Computed values

With DFT (r2SCAN), we obtain for TiSi2C3 in I-4m2 (-1% biaxial strain in the (001) plane) a volume per atom of 11.1 Å3/atom.
Calculations on ZnTiSn in P63/mmc with DFT-PBE yield a ρ$_{calc}$ of 7.061 g/cm3, a mean distance to the closest neighbouring atom of 2.761 angstrom, a cell length a of 4.639 angstrom, a unit-cell parameter c of 5.853 angstrom and an average Zn-site bond length (11 nearest neighbors) of 2.927 angstrom.
With DFT (r2SCAN), we obtain for Fe$_2$BaP$_2$O$_8$ in P$\bar{1}$, No. 2 ([010] axis strained uniaxially by +1.6%) a maximum atom-resolved spin moment of 3.645 μB, a strain energy per atom of 0.476 meV per atom and a uniaxial stress (tension positive) of -1.334 GPa. Measurements on unstrained Fe2BaP2O8 (R-3) find an ordered moment of 5 μB (for Fe, powder neutron diffraction).
With MACE-MPA-0 (machine-learned potential), we obtain for strontium hafnium ruthenium silicide (SrHfRu$_2$Si$_2$) in P4mm, No. 99 a B$_0$ of 88 GPa.
Calculations on nickel selenide (NiSe$_2$) in Pa$\bar{3}$, No. 205 with vdW-DF-cx yield a density of states within about 0.4 eV of the Fermi energy of 0.574 states/eV per atom.
With PET-MAD-S 1.6 (machine-learned potential), we obtain for yttrium scandium aluminum nitride (YScAlN$_3$) in P3m1, No. 156 (under biaxial strain of -2.4% in the (10$\bar{1}$0) plane, other dimensions fixed) a strain energy per atom of 20.05 meV per atom and a mean biaxial stress (tension positive) of -12.51 GPa.
Calculations on CsKAgInCl6 in I-4m2 with HSE06@PBE yield a calculated band gap of 2.23 eV.
With DFT (LDA), we obtain for 10H-SiC in P3m1, No. 156 a cell length a of 3.059 angstrom, a unit-cell parameter c of 25.02 angstrom, a ρ$_{calc}$ of 3.284 g/cm3 and a mean distance to the closest neighbouring atom of 1.873 angstrom. Measurements on it find a = 3.08, c = 25.18 Å (10H). Measurements on SiC (6H, P63mc) find a density of 3.21 g/cm³ (calculated from cell, X-ray).
Calculations on Bi2O3 in P42/mcm with DFT-PBEsol yield a volume per atom of 16.7 Å3/atom. Measurements on Bi2O3 (P-421c) find a volume of 16.88 Å³/atom (diffraction).
Calculations on HfSnO4 in Pmn21 (at 2 GPa) with DFT-PBEsol yield a directionally averaged hole effective mass (harmonic mean) of 1.656 m0.
With PET-OMAD-S (machine-learned potential), we obtain for tantalum niobium nitride (TaNbN$_2$) in P$\bar{3}$m1, No. 164 a lowest zone-centre optic mode frequency (negative when imaginary) of 104.3 cm-1.
With PET-OMat-S (machine-learned potential), we obtain for NiPtGeSi in P4mm, No. 99 (biaxially strained by +1.5% in the (010) plane) a volume per atom of 14.2 Å3/atom.